First-principles data

Zr2P3Te (space group P4mm) / r²SCAN / net spin moment: 0.00 μB/atom
Sc2MgPo2Te2 (space group R-3m) / PBEsol / density: 6.33 g/cm^3
GaSe:N (N_N = 10^17.2 cm⁻³, T$_{growth}$ = 900 °C, anion share = 0.7) / VASP (PBEsol with hybrid band edges) / log₁₀ of the hole density in cm⁻³: 11.58 / log10(compensating charge concentration [cm^-3]): 17.18 / log₁₀(solubility/cm⁻³): 15.16 / supersaturation of the dopant: 0.522 eV
SiB$_2$O$_5$ (space group C2, no. 5) / r²SCAN / density: 1.90 g/cm^3 / energy relative to competing phases: 33 meV atom⁻¹ / cohesive energy (E$_{coh}$): 6.60 eV per atom
InP:Zn (N_Zn = 10^18.5 cm⁻³, T$_{growth}$ = 480 °C, anion share = 0.8) / VASP (PBEsol with hybrid band edges) / log₁₀ of the hole density in cm⁻³: 17.20 / log10(compensating charge concentration [cm^-3]): 18.08 / supersaturation of the dopant: 0.308 eV
cesium metazirconate (space group Cmc2$_1$, no. 36) / r²SCAN / density: 4.29 g/cm^3 / energy relative to competing phases: 77 meV atom⁻¹ / cohesive energy (E$_{coh}$): 5.19 eV per atom; vs experiment: Cs2ZrO3 (orthorhombic, Cmcm): density = 5.2 g/cm³ (theoretical (X-ray) density)
Gd-Pd-Zn compound GdPdZn (space group P$\bar{6}$2m, no. 189) / r²SCAN / atomic volume: 19.9 Å³ per atom
HO-Si-Si-Cl surface dimer (ε = +1%) / VASP (PBE, initial state) / Si 2p core-level shift of the left atom: 0.48 eV
rubidium thallium fluoride (RbTlF$_2$) (space group P4/nmm, no. 129) / r²SCAN+rVV10 / atomic volume: 19.6 Å³ per atom
lanthanum indium oxide (La$_3$InO$_6$) (space group R$\bar{3}$, no. 148) / NEVPT2 / position of the Cr³⁺ ⁴T_2 absorption band: 1.98 eV / E(⁴T_1(F)) of Cr³⁺: 2.97 eV
HgU2O7 (space group C2/m), gap: HSE06, wavelength: 589, thickness: 500 / an independent-particle absorption spectrum with spin-orbit coupling (PBE, with HSE06's shift) / SOC-corrected Abbe value: 8.8
DyCoGa4Si (space group P4/mmm) / r²SCAN / atomic volume: 16.6 Å³ per atom
WS$_2$:Nb (N_Nb = 10^20.34 cm⁻³, T$_{growth}$ = 650 °C, anion share = 0.85) / VASP (PBEsol with hybrid band edges) / log₁₀ of the hole density in cm⁻³: 19.58 / supersaturation of the dopant: -0.00964 eV
CsKSi2H6 (space group R-3m) / r²SCAN / calculated VBM–CBM gap: 2.59 eV
thorium nitride chloride (space group P4/nmm, no. 129) / r²SCAN+rVV10 / atomic volume: 19.2 Å³ per atom
terbium copper arsenide (TbCuAs$_2$) (space group P4/nmm, no. 129) / r²SCAN / atomic volume: 18.7 Å³ per atom; vs experiment: volume = 18.83 Å³/atom (293 K, diffraction)
Ra-Pd-Zn compound RaPdZn (space group P$\bar{6}$m2, no. 187), (11$\bar{2}$0)-oriented surface / r²SCAN / WF: 2.64 eV
scandium orthoniobate (space group I$\bar{4}$, no. 82) / r²SCAN, of the electrons alone, at long wavelengths / RI: 2.269 / double refraction: 0.137
silver containing trace antimony at 300 °C / PBEsol / energy barrier for exchange: 0.509 eV
lead beryllium iodide (Pb$_6$BeI$_{14}$) (space group R3, no. 146), spin polarisation off / rev-vdW-DF2 / atomic volume: 42.2 Å³ per atom
LiGe$_2$N$_3$ (space group Cmc2$_1$, no. 36) / a fit to the RPA's screening (on r²SCAN's bands) / screening parameter μ: 1.39 Å⁻¹
PbMg(BO$_3$)$_2$ (space group R$\bar{3}$, no. 148) / HSE06+D3 / atomic volume: 9.9 Å³ per atom
rubidium lithium vanadium oxide (Rb$_2$LiVO$_4$) (space group Cmc2$_1$, no. 36) / r²SCAN / atomic volume: 16.9 Å³ per atom; vs experiment: volume = 17.05 Å³/atom (diffraction)
NV⁻ center in 3C-SiC with three Sn cap atoms under (−2, −2, 0)% strain / VASP (PBE, k-mesh) / zero-phonon transition energy: 0.8604 eV / radiative time constant τ$_R$: 158 ns / Δμ$_z$: 2.47 D
Co$_4$P$_6$N$_{12}$S (space group I$\bar{4}$3m, no. 217) / r²SCAN / net spin moment: 0.00 μB/atom
lithium platinum arsenide (Li$_2$PtAs) (space group F$\bar{4}$3m, no. 216) / r²SCAN+rVV10 / net spin moment: 0.00 μB/atom
La-Ni-Ir compound La$_5$Ni$_2$Ir$_3$ (space group Immm, no. 71) / PBEsol / atomic volume: 23.4 Å³ per atom
Nd-Rh-Sn compound NdRhSn$_3$ (space group I4mm, no. 107) / r²SCAN / atomic volume: 24.8 Å³ per atom
three-coordinate oxygen vacancy neighboring tin in HfO$_2$ at a relative chemical potential Δμ(O) of −4 eV / VASP (PBEsol, Makov-Payne) / thermal trap depth of the first electron: 1.80 eV / optical trap energy of the first electron: 3.15 eV / binding energy: 0.393 eV
NV⁻ + 3 Si(side) in a diamond host with lattice strain (+0.8%, +0.8%, 0%) and isotopic fractions ¹³C = 0.7% and ²⁹Si = 10% / r²SCAN hyperfine tensors / nuclear spin memories per defect: 0.517
lead orthoarsenate (space group R$\bar{3}$m, no. 166) / r²SCAN / formation enthalpy: -1.43 eV per atom; vs experiment: Pb3(AsO4)2 (P21/c): formation enthalpy = -1780.2 kJ/mol (298 K)
Sr-Th-Au compound SrTh$_3$Au$_2$ (space group P4/mmm, no. 123) / r²SCAN / atomic volume: 28.9 Å³ per atom